spinel Ni3S4 | revPBE+D3 (remark: D3 may have made this false) | unit-cell parameter a 9.329 Å [measured: a = 9.48 Å]
orthorhombic LuFeO3 (Pnma) | revPBE+D3 | unit-cell parameter a 5.588 Å | lattice constant b 7.580 Å | c-axis length 5.190 Å [measured: a = 5.547, b = 7.565, c = 5.213 Å (diffraction, on the paper's own axes)]
K2Mg(CO3)2 (No. 166) | PBE0 | average volume per atom 12 Å³ per atom
CsHoZnTe3 (Cmcm) | PBE0 | unit-cell parameter a 4.412 Å | lattice constant b 17.195 Å | c-axis length 11.658 Å [measured: a = 4.376, b = 16.721, c = 11.582 Å (153 K, diffraction, on the paper's own axes)]
Heusler Ni2HfAl (Fm-3m) | PET-OMat (a learned potential that was trained on PBE), at its own relaxed structure and not DFT's | average volume per atom 14 Å³ per atom
Zr5Ge3 (No. 193) | DFT (PBEsol) | unit-cell parameter a 8.013 Å | c-axis length 5.553 Å [measured: a = 7.993, c = 5.597 Å (Mn5Si3 type)]
HgSb4S8 (C2/c) | DFT (r2SCAN) | average volume per atom 25 Å³ per atom [measured: volume = 24.23 Å³/atom (diffraction)]
rhombohedral Bi | rVV10 | speed of sound for longitudinal waves 2.38 km/s | shear sound velocity 1.25 km/s | Debye temperature 120 K [measured: longitudinal speed of sound = 2.18 km/s (bulk (plate) velocity), transverse speed of sound = 1.1 km/s (293 K, isotropic solid), Debye temperature = 119 K (0 K)]
alpha-CoI2 (No. 164) | HSEsol | enthalpy of formation -0.5 eV atom⁻¹ [measured: formation enthalpy = -0.306 eV/atom (298 K)]
KAg2SbS4 (I-42m), on the r2SCAN+rVV10 structure | DD-RSH-CAM with spin-orbit coupling | calculated minimum direct band gap 2.70 eV
D03-ordered Fe3Al | HSEsol | μ_spin(Fe) 3.06 Bohr magnetons [measured: ordered moment = 2.18 μB (DO3, for Fe, 300 K, Fe_II site, spin moment, corrected to perfect atomic order)]
SrBi2O6 (P-31m) | r2SCANh | unit-cell parameter a 5.544 Å | c-axis length 5.359 Å [measured: a = 5.541, c = 5.34 Å (diffraction)]
Pb4Ga4GeS12 (No. 114) | optB86b-vdW | unit-cell parameter a 12.750 Å | c-axis length 6.077 Å [measured: a = 12.673, c = 6.128 Å (293 K, diffraction)]
RbOs2O6 (No. 227) | BEEF-vdW | speed of sound for longitudinal waves 5.84 km/s | shear sound velocity 3.41 km/s | Debye temperature 457 K [measured: Debye temperature = 186 K (β-pyrochlore)]
FeV2O4 (No. 227) | AM05 | magnetic moment 0.0 μ_B/atom [measured: saturation moment per atom = 0.279 μB (spinel)]
BaGd2ZnO5 (No. 62) | r2SCANh (remark: in its own antiferromagnetic order) | magnetic moment 0.0 μ_B/atom
TlHgCl3 (No. 62) | RPBE (remark: it relaxed far from the starting structure) | calculated minimum direct band gap 2.97 eV [measured: band gap = 2.74 eV (single crystal, 292 K, optical absorption edge)]
BaSrTi2O6 (Fm-3m) | MS2 | average volume per atom 12 Å³ per atom
cohenite (Fe3C) | vdW-DF-cx | μ_spin(Fe) 1.79 Bohr magnetons
cubic ThO2 | RPBE | compression modulus 177 GPa [measured: bulk modulus = 193 GPa (single crystal, 298 K, from ultrasonic single-crystal constants)]
Nb2CAs MAX phase (P63/mmc) | SCAN | enthalpy of formation -0.7 eV atom⁻¹
K2EuGeSe5 (No. 14) | PBE0 | calculated band gap 2.6 eV [measured: band gap = 1.84 eV (monoclinic)]
Li3NiCoMnO6 (No. 5) | DFT-LDA | average volume per atom 8 Å³ per atom
rutile MnF2 (No. 136) | r2SCAN+D3 (remark: D3 may have made this false) | enthalpy of formation -2.9 eV atom⁻¹ [measured: formation enthalpy = -2.748 eV/atom (298 K)]